DFT results

| Compound | Symmetry | lab value | Functional | Result |
|---|---|---|---|---|
| D023 ZrAl3 | - | a = 3.999, c = 17.283 Å (diffraction) | HSEsol | lattice parameter a 3.980 angstrom; unit cell dimension c 17.122 angstrom |
| PbFeO(BO3) | Pnma | - | LAK | formation energy -2.01 eV atom⁻¹ |